Calculated properties

Experimentally, Au (Fm-3m) has a volume of 16.88 Å³/atom (293 K, diffraction). 4H-Au (P63/mmc, #194) was studied in DFT-PBE, where its volume per atom equals 18.2 A^3/atom.
Experiment gives ZrSiS (P4/nmm) a volume of 16.86 Å³/atom (diffraction). ZrSiS (P4/nmm) was studied in MACE-MPA-0 (machine-learned potential), where its volume per atom equals 16.8 A^3/atom.
CoMoNiSi6 (I4mm, #107) ((001) plane strained biaxially by +1.5%) was studied in PET-OMAD-S (machine-learned potential), where its volume per atom equals 13.8 A^3/atom.
In the lab, PtS2 (P-3m1) shows a volume of 18.26 Å³/atom (diffraction). PtS2 (P63mc, #186) was studied in PBE+D3(BJ), where its volume per atom equals 18.5 A^3/atom.
Within DFT-PBEsol, GeMg4O8Sn (P3m1, #156) is found to have a volume per atom of 11.5 A^3/atom.
Within PET-OMAD-S (machine-learned potential), Ge2Sn (P-3m1) is found to have a volume per atom of 26.7 A^3/atom.
Within PET-OMat-S (machine-learned potential), Se5SnW (I4mm, #107) is found to have a volume per atom of 48.1 A^3/atom.
CuO2Pb (P4/nmm, #129) ((001) plane strained biaxially by +1.6%) was studied in DFT (LDA), where its volume per atom equals 14.7 A^3/atom.
As measured, unstrained NNaO2 (Imm2) has a volume of 13.00 Å³/atom (30 K, diffraction). Within DFT-PBE, ferroelectric NNaO2 (-0.8% [010] uniaxial strain) is found to have a volume per atom of 14.0 A^3/atom.
HfO6Sr2Ti (P4/mmm, #123) (P4/mmm ordered phase, 67% dissimilar pairs) was studied in DFT-PBEsol, where its volume per atom equals 12.8 A^3/atom.
Al6SSe5 (Cm, #8) was studied in PBE+D3(BJ), where its volume per atom equals 24.0 A^3/atom.
BiGeSbTe4 (I-4m2, #119) was studied in DFT-PBE, where its volume per atom equals 33.5 A^3/atom.
NbSiC2 (P63mc) was studied in DFT-PBEsol, where its volume per atom equals 12.2 A^3/atom.
VMoZn6 (P4/mmm) (+2.4% biaxial strain in the (100) plane) was studied in DFT-PBEsol, where its volume per atom equals 13.8 A^3/atom.
TiTaSi2 (Pm) was studied in PET-MAD-S 1.6 (machine-learned potential), where its volume per atom equals 15.3 A^3/atom.
cubic perovskite AlBiO3 (Pm-3m) was studied in DFT (LDA), where its volume per atom equals 10.4 A^3/atom.
RhRu2 (C2/c, #15) (-1.2% [001] uniaxial strain) was studied in DFT (LDA), where its volume per atom equals 13.0 A^3/atom.
Within DFT-PBEsol, Ni2P2Y (I4/mmm, #139) is found to have a volume per atom of 13.7 A^3/atom.
BiSbSe2Te (R3m, #160) was studied in PBEsol+D3, where its volume per atom equals 27.8 A^3/atom.
LiO2Rh (Fd-3m, #227) was studied in MACE-MPA-0 (machine-learned potential), where its volume per atom equals 9.9 A^3/atom.
When Rh (Fm-3m) is measured, the volume is 13.75 Å³/atom (diffraction). Within r²SCAN+rVV10, fcc Rh is found to have a volume per atom of 13.7 A^3/atom.
Measurements on unstrained CrF2 (P21/c) find a volume of 12.96 Å³/atom (diffraction). Within r²SCAN+rVV10, CrF2 (P21/c, #14) ((100) plane strained biaxially by +1.2%) is found to have a volume per atom of 12.8 A^3/atom.
HfZr (P-6m2, #187) ((0001) plane strained biaxially by +3%) was studied in PET-OMat-S (machine-learned potential), where its volume per atom equals 23.8 A^3/atom.
Within rev-vdW-DF2, Br4PbSr (P4/nmm, #129) is found to have a volume per atom of 31.7 A^3/atom.